Simulation summary

La2PtCuP2 [P-6m2]; PBEsol; basal-plane resistivity scaling figure of merit (ρ_0λ) 15.02 10⁻¹⁶ Ω m²; ρλ along the c-axis 27.57 10⁻¹⁶ Ω m²; Voigt-Reuss-Hill Poisson ratio ν_VRH 0.308; polycrystalline longitudinal sound velocity 4.685 km s⁻¹; S-wave velocity of the polycrystalline material 2.466 km s⁻¹; Θ_D (elastic) 301.5 K
Ag2ZnSiO4 [Pc], (001) in-plane biaxial strain of +3%; PET-MAD-S 1.6 (machine-learned potential) (remark: without LO-TO splitting); maximum zone-center phonon frequency (no LO-TO splitting) 896 cm⁻¹
InGa5Te3Se3 [Cm]; r²SCAN+D3(BJ)+SOC; hole conductivity effective mass (directional harmonic mean) 0.399 mₑ
Al2SeSCl2 [P-1]; rMS-RPBEl (remark: doubtful); average electron effective mass 0.49 mₑ
K3Sc3Se2STe3 [Cm]; optB88-vdW (remark: doubtful); average electron effective mass 0.65 mₑ
Ti2PtS4Se2 [P3m1], at the lattice parameters of Hf2PtS4Se2; HSE06+D3(BJ); lowest zone-center optical phonon frequency (negative if imaginary) 25.14 cm⁻¹
ordered Y2Si0.5Ge1.5O7 [Pm]; LDA (remark: doubtful: it includes the strain energy of another functional's geometry); ΔE_mix vs. P21/m Y2Si2O7 and P21/m Y2Ge2O7 1.611 meV atom⁻¹
ScTiO [P4/nmm]; OFR2; density of electronic states g(E) within roughly 0.2 eV on either side of the Fermi level 0.729 states/eV per atom
RbNbTe3 [Cmc21]; r2SCAN; cell volume per atom 35 Å³ per atom
LaRu2SiAs [I4mm], (001) in-plane biaxial strain of -0.5%; HSE06; density of electronic states g(E) within roughly 0.2 eV on either side of the Fermi level 0.336 states/eV per atom
La2Cu2Zn [Immm]; r²SCAN+rVV10; cell volume per atom 21 Å³ per atom
L12 Pt3Pb [Pm-3m]; r2SCAN; cell volume per atom 17 Å³ per atom; vs observed: volume 16.71 Å³/atom (diffraction)